DFT results

At the r2SCAN+rVV10 level, Sr6N2Te3 in I4/mmm (at 300 K) shows a lattice thermal conductivity κL of 2.1 W m⁻¹ K⁻¹, an isotopically pure lattice thermal conductivity of 2.2 W m⁻¹ K⁻¹, a lattice thermal conductivity of a polycrystal with 100 nm grains of 1.7 W m⁻¹ K⁻¹, a phonon thermal diffusivity Dph of 1.7 mm²/s, a CV/V of 1.28 MJ/(m³ K) and a heat-capacity-weighted relative anharmonic linewidth (% of phonon frequency) of 2.5.
At the DFT (r2SCAN) level, ZnPdF6 in R-3 (at 300 K) shows a κL along a of 6.1 W m⁻¹ K⁻¹, a b-axis lattice thermal conductivity of 6.1 W m⁻¹ K⁻¹ and a phonon thermal conductivity parallel to c of 8.7 W m⁻¹ K⁻¹.
According to DFT (r2SCAN), TiMnMgS4 in No. 74 (at 300 K) (remark: metallic, and in good metals electrons carry most of the heat; the lattice part leaves out scattering by electrons, so may be too high) has a lattice thermal conductivity κL of 2.7 W m⁻¹ K⁻¹, an isotopically pure lattice thermal conductivity of 2.7 W m⁻¹ K⁻¹, a lattice thermal conductivity of a polycrystal with 100 nm grains of 1.9 W m⁻¹ K⁻¹, a phonon thermal diffusivity Dph of 1.4 mm²/s, a CV/V of 1.88 MJ/(m³ K) and a heat-capacity-weighted relative anharmonic linewidth (% of phonon frequency) of 4.4.
According to DFT (r2SCAN), Bi2Sr2O5 in No. 11 (at 300 K) has a lattice thermal conductivity κL of 3.2 W m⁻¹ K⁻¹, an isotopically pure lattice thermal conductivity of 3.2 W m⁻¹ K⁻¹, a lattice thermal conductivity of a polycrystal with 100 nm grains of 2.1 W m⁻¹ K⁻¹, a phonon thermal diffusivity Dph of 1.7 mm²/s, a CV/V of 1.87 MJ/(m³ K) and a heat-capacity-weighted relative anharmonic linewidth (% of phonon frequency) of 3.0.
According to DFT (r2SCAN), CrIn2TeO8 in No. 65 (at 600 K) has a lattice thermal conductivity κL of 8.4 W m⁻¹ K⁻¹, an isotopically pure lattice thermal conductivity of 8.4 W m⁻¹ K⁻¹, a lattice thermal conductivity of a polycrystal with 100 nm grains of 6.2 W m⁻¹ K⁻¹, a phonon thermal diffusivity Dph of 2.6 mm²/s, a CV/V of 3.25 MJ/(m³ K) and a heat-capacity-weighted relative anharmonic linewidth (% of phonon frequency) of 3.0.
According to r2SCAN+U, CoZnP2O7 in No. 14 (at 600 K) has a lattice thermal conductivity κL of 1.9 W m⁻¹ K⁻¹, an isotopically pure lattice thermal conductivity of 2.0 W m⁻¹ K⁻¹, a lattice thermal conductivity of a polycrystal with 100 nm grains of 1.8 W m⁻¹ K⁻¹, a phonon thermal diffusivity Dph of 0.60 mm²/s, a CV/V of 3.26 MJ/(m³ K) and a heat-capacity-weighted relative anharmonic linewidth (% of phonon frequency) of 5.3.
According to DFT (r2SCAN), Ca2OTe in No. 129 (at 300 K) has a lattice thermal conductivity κL of 5.1 W m⁻¹ K⁻¹, an isotopically pure lattice thermal conductivity of 5.2 W m⁻¹ K⁻¹, a lattice thermal conductivity of a polycrystal with 100 nm grains of 3.9 W m⁻¹ K⁻¹, a phonon thermal diffusivity Dph of 3.1 mm²/s, a CV/V of 1.64 MJ/(m³ K) and a heat-capacity-weighted relative anharmonic linewidth (% of phonon frequency) of 2.2.
According to DFT (r2SCAN), PtBa4O6 in No. 167 (at 300 K) has a lattice thermal conductivity κL of 2.8 W m⁻¹ K⁻¹, an isotopically pure lattice thermal conductivity of 2.8 W m⁻¹ K⁻¹, a lattice thermal conductivity of a polycrystal with 100 nm grains of 2.1 W m⁻¹ K⁻¹, a phonon thermal diffusivity Dph of 1.4 mm²/s, a CV/V of 2.05 MJ/(m³ K) and a heat-capacity-weighted relative anharmonic linewidth (% of phonon frequency) of 2.2.
According to r2SCAN+rVV10, Al2SrSe2S2 in No. 66 (at 600 K) has a lattice thermal conductivity κL of 1.4 W m⁻¹ K⁻¹, an isotopically pure lattice thermal conductivity of 1.4 W m⁻¹ K⁻¹, a lattice thermal conductivity of a polycrystal with 100 nm grains of 1.2 W m⁻¹ K⁻¹, a phonon thermal diffusivity Dph of 0.89 mm²/s, a CV/V of 1.61 MJ/(m³ K) and a heat-capacity-weighted relative anharmonic linewidth (% of phonon frequency) of 3.7.
At the DFT (r2SCAN) level, Bi2HoO4Cl in No. 123 (at 300 K) shows a lattice thermal conductivity κL of 6.6 W m⁻¹ K⁻¹, an isotopically pure lattice thermal conductivity of 6.7 W m⁻¹ K⁻¹, a lattice thermal conductivity of a polycrystal with 100 nm grains of 4.9 W m⁻¹ K⁻¹, a phonon thermal diffusivity Dph of 3.1 mm²/s, a CV/V of 2.13 MJ/(m³ K) and a heat-capacity-weighted relative anharmonic linewidth (% of phonon frequency) of 2.7.
According to r2SCAN+rVV10, ordered ZnTe0.5Se0.5 in No. 122 (at 300 K) has a κL along a of 12 W m⁻¹ K⁻¹, a b-axis lattice thermal conductivity of 12 W m⁻¹ K⁻¹ and a phonon thermal conductivity parallel to c of 12 W m⁻¹ K⁻¹.
According to DFT (r2SCAN), forsterite (Mg2SiO4) in Pnma (at 600 K) has a κL along a of 3.4 W m⁻¹ K⁻¹, a b-axis lattice thermal conductivity of 6.0 W m⁻¹ K⁻¹ and a phonon thermal conductivity parallel to c of 7.0 W m⁻¹ K⁻¹.
At the DFT (r2SCAN) level, IrLuSr2O6 in No. 14 (at 600 K) shows a κL along a of 2.0 W m⁻¹ K⁻¹, a b-axis lattice thermal conductivity of 2.1 W m⁻¹ K⁻¹ and a phonon thermal conductivity parallel to c of 2.1 W m⁻¹ K⁻¹.
At the r2SCAN+rVV10 level, Al2GaTe3 in No. 12 (at 600 K) shows a lattice thermal conductivity κL of 2.6 W m⁻¹ K⁻¹, an isotopically pure lattice thermal conductivity of 2.6 W m⁻¹ K⁻¹, a lattice thermal conductivity of a polycrystal with 100 nm grains of 1.8 W m⁻¹ K⁻¹, a phonon thermal diffusivity Dph of 2.0 mm²/s, a CV/V of 1.31 MJ/(m³ K) and a heat-capacity-weighted relative anharmonic linewidth (% of phonon frequency) of 2.1.
According to r2SCAN+U, FeYBa2O6 in No. 225 (at 600 K) has a lattice thermal conductivity κL of 3.7 W m⁻¹ K⁻¹, an isotopically pure lattice thermal conductivity of 3.7 W m⁻¹ K⁻¹, a lattice thermal conductivity of a polycrystal with 100 nm grains of 2.9 W m⁻¹ K⁻¹, a phonon thermal diffusivity Dph of 1.3 mm²/s, a CV/V of 2.85 MJ/(m³ K) and a heat-capacity-weighted relative anharmonic linewidth (% of phonon frequency) of 3.8.
According to r2SCAN+rVV10, PdSeO3 in P21/m (at 600 K) has a lattice thermal conductivity κL of 4.0 W m⁻¹ K⁻¹, an isotopically pure lattice thermal conductivity of 4.0 W m⁻¹ K⁻¹, a lattice thermal conductivity of a polycrystal with 100 nm grains of 3.2 W m⁻¹ K⁻¹, a phonon thermal diffusivity Dph of 1.6 mm²/s, a CV/V of 2.54 MJ/(m³ K) and a heat-capacity-weighted relative anharmonic linewidth (% of phonon frequency) of 2.2.
According to DFT (r2SCAN), Ru2CaO6 in No. 62 (at 300 K) has a lattice thermal conductivity κL of 7.3 W m⁻¹ K⁻¹, an isotopically pure lattice thermal conductivity of 7.5 W m⁻¹ K⁻¹, a lattice thermal conductivity of a polycrystal with 100 nm grains of 5.1 W m⁻¹ K⁻¹, a phonon thermal diffusivity Dph of 2.7 mm²/s, a CV/V of 2.72 MJ/(m³ K) and a heat-capacity-weighted relative anharmonic linewidth (% of phonon frequency) of 1.4.
According to DFT (r2SCAN), YbNa2GeO4 in No. 121 (at 600 K) has a κL along a of 3.3 W m⁻¹ K⁻¹, a b-axis lattice thermal conductivity of 3.3 W m⁻¹ K⁻¹ and a phonon thermal conductivity parallel to c of 2.1 W m⁻¹ K⁻¹.
According to r2SCAN+rVV10, MgSr2As2 in No. 36 (at 300 K) has a lattice thermal conductivity κL of 2.8 W m⁻¹ K⁻¹, an isotopically pure lattice thermal conductivity of 2.8 W m⁻¹ K⁻¹, a lattice thermal conductivity of a polycrystal with 100 nm grains of 1.9 W m⁻¹ K⁻¹, a phonon thermal diffusivity Dph of 2.0 mm²/s, a CV/V of 1.39 MJ/(m³ K) and a heat-capacity-weighted relative anharmonic linewidth (% of phonon frequency) of 1.3.
At the r2SCAN+rVV10 level, GaMnSe3 in No. 36 (at 600 K) (remark: metallic, and in good metals electrons carry most of the heat; the lattice part leaves out scattering by electrons, so may be too high) shows a lattice thermal conductivity κL of 1.8 W m⁻¹ K⁻¹, an isotopically pure lattice thermal conductivity of 1.8 W m⁻¹ K⁻¹, a lattice thermal conductivity of a polycrystal with 100 nm grains of 1.5 W m⁻¹ K⁻¹, a phonon thermal diffusivity Dph of 1.0 mm²/s, a CV/V of 1.79 MJ/(m³ K) and a heat-capacity-weighted relative anharmonic linewidth (% of phonon frequency) of 3.6.
According to DFT (r2SCAN), Ca3BO3As in No. 194 (at 300 K) has a κL along a of 3.0 W m⁻¹ K⁻¹, a b-axis lattice thermal conductivity of 3.0 W m⁻¹ K⁻¹ and a phonon thermal conductivity parallel to c of 3.4 W m⁻¹ K⁻¹.
At the r2SCAN+rVV10 level, Nb3Rb2Cl9 in No. 12 (at 600 K) shows a lattice thermal conductivity κL of 0.33 W m⁻¹ K⁻¹, an isotopically pure lattice thermal conductivity of 0.33 W m⁻¹ K⁻¹, a lattice thermal conductivity of a polycrystal with 100 nm grains of 0.32 W m⁻¹ K⁻¹, a phonon thermal diffusivity Dph of 0.21 mm²/s, a CV/V of 1.56 MJ/(m³ K) and a heat-capacity-weighted relative anharmonic linewidth (% of phonon frequency) of 7.6.
According to DFT (r2SCAN), IrGeP in No. 31 (at 300 K) has a κL along a of 27 W m⁻¹ K⁻¹, a b-axis lattice thermal conductivity of 25 W m⁻¹ K⁻¹ and a phonon thermal conductivity parallel to c of 29 W m⁻¹ K⁻¹.
In experiments on ZrBaS3 (Pnma), the thermal conductivity is 1.55 W/(m K) (295 K, time-domain thermoreflectance). According to r2SCAN+rVV10, perovskite ZrBaS3 in No. 62 (at 300 K) has a lattice thermal conductivity κL of 2.0 W m⁻¹ K⁻¹, an isotopically pure lattice thermal conductivity of 2.0 W m⁻¹ K⁻¹, a lattice thermal conductivity of a polycrystal with 100 nm grains of 1.7 W m⁻¹ K⁻¹, a phonon thermal diffusivity Dph of 1.3 mm²/s, a CV/V of 1.55 MJ/(m³ K) and a heat-capacity-weighted relative anharmonic linewidth (% of phonon frequency) of 4.4.
At the DFT (r2SCAN) level, Ta4Ti2Ba7O21 in No. 166 (at 300 K) shows a κL along a of 3.7 W m⁻¹ K⁻¹, a b-axis lattice thermal conductivity of 3.7 W m⁻¹ K⁻¹ and a phonon thermal conductivity parallel to c of 2.7 W m⁻¹ K⁻¹.
At the DFT (r2SCAN) level, MgCuP2O7 in No. 2 (at 600 K) shows a κL along a of 2.6 W m⁻¹ K⁻¹, a b-axis lattice thermal conductivity of 2.9 W m⁻¹ K⁻¹ and a phonon thermal conductivity parallel to c of 2.1 W m⁻¹ K⁻¹.
At the r2SCAN+rVV10 level, ordered Hg0.5Cd0.5Te in No. 160 (at 300 K) shows a κL along a of 1.2 W m⁻¹ K⁻¹, a b-axis lattice thermal conductivity of 1.2 W m⁻¹ K⁻¹ and a phonon thermal conductivity parallel to c of 0.96 W m⁻¹ K⁻¹.
According to r2SCAN+U+rVV10, FeI2 in No. 12 (at 300 K) has a κL along a of 2.5 W m⁻¹ K⁻¹, a b-axis lattice thermal conductivity of 2.2 W m⁻¹ K⁻¹ and a phonon thermal conductivity parallel to c of 0.61 W m⁻¹ K⁻¹.
According to r2SCAN+U, Fe6O7F5 in C2 (at 600 K) has a κL along a of 2.9 W m⁻¹ K⁻¹, a b-axis lattice thermal conductivity of 3.9 W m⁻¹ K⁻¹ and a phonon thermal conductivity parallel to c of 2.3 W m⁻¹ K⁻¹.
According to r2SCAN+U, GaFeF6 in No. 148 (at 600 K) has a lattice thermal conductivity κL of 4.2 W m⁻¹ K⁻¹, an isotopically pure lattice thermal conductivity of 4.2 W m⁻¹ K⁻¹, a lattice thermal conductivity of a polycrystal with 100 nm grains of 3.7 W m⁻¹ K⁻¹, a phonon thermal diffusivity Dph of 1.3 mm²/s, a CV/V of 3.25 MJ/(m³ K) and a heat-capacity-weighted relative anharmonic linewidth (% of phonon frequency) of 5.2.
At the r2SCAN+rVV10 level, Sr3Si2P4 in No. 15 (at 300 K) shows a lattice thermal conductivity κL of 3.7 W m⁻¹ K⁻¹, an isotopically pure lattice thermal conductivity of 3.7 W m⁻¹ K⁻¹, a lattice thermal conductivity of a polycrystal with 100 nm grains of 2.2 W m⁻¹ K⁻¹, a phonon thermal diffusivity Dph of 2.5 mm²/s, a CV/V of 1.48 MJ/(m³ K) and a heat-capacity-weighted relative anharmonic linewidth (% of phonon frequency) of 1.2.
At the r2SCAN+U level, PdCoCuO4 in No. 74 (at 300 K) shows a lattice thermal conductivity κL of 19 W m⁻¹ K⁻¹, an isotopically pure lattice thermal conductivity of 20 W m⁻¹ K⁻¹, a lattice thermal conductivity of a polycrystal with 100 nm grains of 9.7 W m⁻¹ K⁻¹, a phonon thermal diffusivity Dph of 6.5 mm²/s, a CV/V of 2.99 MJ/(m³ K) and a heat-capacity-weighted relative anharmonic linewidth (% of phonon frequency) of 0.92.